ZnGaPS (space group R3m) (-1% biaxial strain in the (0001) plane) was studied in HSE06@PBE, where its calculated band gap equals 2.62 eV.

α-mercury(II) sulfide was studied in LDA, where its calculated band gap equals 0.92 eV. Experimentally, it has a band gap of 2.0 eV.

Within PBE+U, LiPt2CuO6 (space group R32) is found to have a calculated band gap of 0.00 eV.

Within PBE, manganese disulphide (MnS2) (space group Pnnm) (+4.5% biaxial strain in the (001) plane) is found to have a calculated band gap of 0.00 eV. In the lab, unstrained MnS2 (Pa-3) shows a band gap of 2.0 eV (approximate value quoted from Zhou et al.).

In6AlAs7 (space group I-4m2) was studied in PBE0, where its calculated band gap equals 1.25 eV.

Within GW (G₀W₀@PBE), lithium indate (LiInO2) (space group P-6m2) (at 4 GPa, started as P3m1) is found to have a calculated band gap of 1.57 eV. Measurements on LiInO2 (I41/amd) find an optical gap of 4.0 eV (from a Tauc plot, at an unstated temperature, by diffuse reflectance, on a powder).

NbWMoNi (space group F-43m) was studied in LDA, where its calculated band gap equals 0.00 eV.

A free-standing 2D crystal of HfTi2Se6 was studied in HSEsol (remark: doubtful: the step to a band edge, which was taken from another method's bands, may not hold here), where its calculated band gap equals 0.21 eV.